Crystal & Symmetry & Case & Method & Result & measured \\
\hline
α-Si3N4 & P31c & -1% biaxial strain in the (0001) plane & PET-OMat-S (machine-learned potential) & V/N 10.5 Å^3/atom & unstrained Si3N4 (P31c): volume = 10.49 Å³/atom (diffraction) \\
orthorhombic BN & Fmm2, orthorhombic & under biaxial strain of -2.4% in the (010) plane & rev-vdW-DF2 & longest N–neighbour distance in the first coordination sphere 1.415 angstrom; out-of-plane strain normal to (010) -0.250 % & - \\
orthorhombic VTaS5 & Amm2, orthorhombic & - & DFT (PBE) & total magnetic moment per atom 0.12 Bohr magnetons per atom & - \\
orthorhombic GaAlAsN & I212121, orthorhombic & - & DFT (PBEsol) & harmonic average of the effective mass of holes over crystal directions 1.674 m₀ & - \\